First-principles data

With r2SCAN+rVV10, we obtain for In2ZrBr6 (I4/m) a net spin moment of 0.0 Bohr magnetons per atom.
With PBE, we obtain for KRhSe2 (R-3m) a calculated band gap of 0.7 eV.
With r2SCAN+U, we obtain for Na2AlCrO4 (P2/m) a calculated lowest direct bandgap of 3.79 eV.
Calculations on Ca2YTaO6 (P21/c) with HSE06 yield a calculated band gap of 5.7 eV.
With PBE, we obtain for Gd9O6N5 (P2/m) a crystal density of 8.38 g/cm3, a decomposition energy (negative if stable) of 78 meV per atom and an atomization energy per atom of 6.35 eV atom⁻¹.
With r2SCAN+rVV10, we obtain for Os3IrAlSi3 (R3) (no spin) a V/N of 13 Å^3/atom.
Calculations on CaZnNH (P3m1) with r2SCAN yield a crystal density of 3.94 g/cm3 and an atomization energy per atom of 3.25 eV atom⁻¹.
With r2SCAN, we obtain for Cl4O3 (P-1) a crystal density of 2.00 g/cm3, a decomposition energy (negative if stable) of 170 meV per atom and an atomization energy per atom of 1.86 eV atom⁻¹.
Calculations on Ac2CoVO6 (C2/m) with r2SCAN yield a V/N of 12 Å^3/atom.
With HSE06, we obtain for KInTe2 (I4/mcm) a V/N of 35 Å^3/atom. Measurements on it find a volume of 33.78 Å³/atom (296 K, diffraction).
Calculations on Li2CoO3 (Cmc21) with r2SCAN+U yield a calculated lowest direct bandgap of 1.71 eV.
Calculations on Na2CuP (P63/mmc) with HSE06 yield a V/N of 18 Å^3/atom. In the lab, Na2CuP (Cmcm) shows a volume of 20.05 Å³/atom (diffraction).